First-principles data

- Ca<sub>7</sub>Sn<sub>3</sub>N<sub>2</sub> (space group Cmmm): r²SCAN spectral reflectance R(λ) at 450 nm 40 %, spectral reflectance R(λ) at 550 nm 39 %, spectral reflectance R(λ) at 633 nm 38 %, spectral reflectance R(λ) at 650 nm 36 %
- Ca<sub>2</sub>MgGa<sub>3</sub>Al<sub>4</sub> (space group P-4m2): r²SCAN interband ε<sub>2</sub> averaged over 800–2500 nm 27
- Ba<sub>2</sub>YOsO<sub>6</sub> (space group Fm-3m): r²SCAN maximum local spin magnetic moment μ<sub>spin</sub> within a sphere 1.34 μB; vs measured: ordered moment 1.65 μB (cubic ordered double perovskite, for Os, 3.5 K, magnetic neutron powder diffraction)
- Ti<sub>3</sub>Te (space group P2<sub>1</sub>/m): r²SCAN ⟨V<sub>Bader</sub>⟩(Ti) 15.2 Å³, ⟨V<sub>Bader</sub>⟩(Te) 29.2 Å³